DFT results

## Zn3InGaO6 (space group R3m), +1.5% uniaxial strain along [0001]
DFT-PBE results
volume: 12.4 Å³ per atom

## Nb3Sb (space group Pm-3n, #223), -1% uniaxial strain along [110]
PET-MAD-S 1.6 (machine-learned potential) results
volume: 18.4 Å³ per atom
measured: unstrained Nb3Sb (Pm-3n): volume 18.19 Å³/atom (diffraction)

## ZrSiS (space group P4/nmm), +1.6% biaxial strain in the (110) plane
PW91 results
volume: 17.6 Å³ per atom
measured: unstrained ZrSiS (P4/nmm): volume 16.86 Å³/atom (diffraction)

## monoclinic Y2O3 (space group C2/m)
DFT-PBE results
volume: 14.0 Å³ per atom
measured: Y2O3 (Ia-3): volume 14.90 Å³/atom (295 K, diffraction)

## hafnium orthosilicate (space group Cmmm, #65), -1.5% uniaxial strain along [001]
DFT-PBE results
volume: 10.3 Å³ per atom
measured: unstrained HfSiO4 (I41/amd): volume 10.73 Å³/atom (diffraction)

## Ru3Ir (space group Pmm2)
DFT-r2SCAN results
volume: 13.7 Å³ per atom

## wurtzite CdTe (space group P63mc)
Stillinger-Weber (force field) results
volume: 34.0 Å³ per atom
measured: CdTe (F-43m): volume 34.01 Å³/atom (diffraction)

## tantalum(V) oxide (space group Pmm2, #25)
SevenNet-l3i5 (machine-learned potential) results
remark: doubtful
volume: 12.8 Å³ per atom
measured: Ta2O5 (Pmmm): volume 12.73 Å³/atom (diffraction)

## SnGe2O6 (space group C2/c, #15), +1% biaxial strain in the (001) plane
DFT-r2SCAN results
volume: 13.5 Å³ per atom

## SnGeSe2 (space group P4/mmm)
DFT-r2SCAN results
volume: 24.8 Å³ per atom

## InAlSe3 (space group P63/mmc, #194)
DFT-PBE results
volume: 25.1 Å³ per atom

## hexagonal barium titanium oxide, -1% uniaxial strain along [1-100]
DFT-r2SCAN results
volume: 13.1 Å³ per atom
measured: unstrained BaTiO3 (P63/mmc): volume 13.21 Å³/atom (296 K, diffraction)

## Pb5C3Ge2 (space group P3m1, #156)
DFT-PBEsol results
volume: 22.6 Å³ per atom

## Sc2PbHfO6 (space group R-3), at 3 GPa
DFT-PBEsol results
volume: 13.8 Å³ per atom

## GeSi2O6 (space group C222, #21), at 6 GPa
rigid-ion Morse (force field) results
volume: 14.3 Å³ per atom

## La3AlO6 (space group Pm, #6)
DFT-r2SCAN results
volume: 14.7 Å³ per atom

## zinc-blende aluminum arsenide
DFT (LDA) results
volume: 22.5 Å³ per atom
measured: volume 22.67 Å³/atom (diffraction)

## Ga3AsSb2 (space group Imm2, #44)
PBE+D3 results
volume: 27.3 Å³ per atom

## WMo2Si6 (space group C222, #21), +1.5% biaxial strain in the (010) plane
SevenNet-0 (machine-learned potential) results
volume: 13.7 Å³ per atom

## K2AuSbCl6 (space group Fm-3m, #225)
PET-OMat-S (machine-learned potential) results
volume: 30.5 Å³ per atom

## β-TaNO (space group P21/c), -1.2% uniaxial strain along [001]
CHGNet 0.3.0 (machine-learned potential) results
volume: 10.9 Å³ per atom
measured: unstrained TaNO (P21/c): volume 10.66 Å³/atom (diffraction)

## silver gallium telluride (space group Aem2, #39)
PET-OMat-S (machine-learned potential) results
volume: 32.0 Å³ per atom
measured: AgGaTe2 (I-42d): volume 29.51 Å³/atom (diffraction)

## hafnium (space group Fm-3m, #225)
optB88-vdW results
volume: 22.0 Å³ per atom
measured: Hf (P63/mmc): volume 22.35 Å³/atom (diffraction)

## perovskite-type Mn4C (space group Pm-3m), -3% biaxial strain in the (111) plane
SevenNet-l3i5 (machine-learned potential) results
volume: 10.3 Å³ per atom

## TaNb3As2P2 (space group Pmm2), -3.6% biaxial strain in the (001) plane
DFT-PBEsol results
volume: 15.8 Å³ per atom

## InGaSeTe (space group R3m, #160), -1.5% biaxial strain in the (0001) plane
PET-OMAD-S+D3(BJ) (machine-learned potential) results
volume: 27.0 Å³ per atom

## Zn2SSe (space group P3m1, #156), P3m1 order with 25% unlike pairs
PET-OMat-S (machine-learned potential) results
volume: 21.9 Å³ per atom

## Ga4AlN5 (space group I-4m2, #119)
SevenNet-l3i5 (machine-learned potential) results
volume: 11.5 Å³ per atom

## Hf2ZrTaSe8 (space group P2/m, #10), +1% uniaxial strain along [010]
r2SCAN+D3(BJ) results
volume: 24.4 Å³ per atom

## NiCoPt6 (space group P4mm, #99)
SevenNet-l3i5 (machine-learned potential) results
remark: not the ground state
volume: 14.7 Å³ per atom

## Ta2TiN3 (space group P-6m2, #187), at 4 GPa
DFT-r2SCAN results
volume: 10.4 Å³ per atom

## Ti2CN (space group Pmm2, #25), -1.2% biaxial strain in the (100) plane
PET-OMat-S (machine-learned potential) results
volume: 10.1 Å³ per atom